DFT results

PBE+U predicts that NiNb2O6 (Pbcn) has a lattice constant a of 14.239 Å, a lattice constant b of 5.786 Å and a lattice constant c of 5.068 Å. Measurements on NiNb2O6 (Pbcn) find a = 14.032, b = 5.687, c = 5.033 Å (diffraction, on the paper's own axes).